First-principles data

AlTi3N2 (P63/mmc) was studied in DFT (r2SCAN), where its atomic volume equals 11.8 Å³/atom. Within DFT (r2SCAN), Ba2YIrO6 (Fm-3m) is found to have an atomic volume of 14.6 Å³/atom. AgS2O7 (P-1) was studied in DFT (r2SCAN), where its atomic volume equals 15.2 Å³/atom. Within DFT (r2SCAN), SrZnOSe (P63mc) is found to have an atomic volume of 20.7 Å³/atom. Within DFT (r2SCAN), Cd4Al6MoO16 (I-43m) is found to have an atomic volume of 14.5 Å³/atom. Nd2TeS2 (P-3m1) was studied in r2SCAN+rVV10, where its atomic volume equals 28.7 Å³/atom. Experimentally, Nd2TeS2 (P-3m1) has a volume of 28.33 Å³/atom (diffraction). Tm6ReO12 (R-3) was studied in DFT (r2SCAN), where its atomic volume equals 12.8 Å³/atom. In the lab, it shows a volume of 13.15 Å³/atom (diffraction). PtCrSbO6 (P42nm) was studied in r2SCAN+U, where its atomic volume equals 10.8 Å³/atom.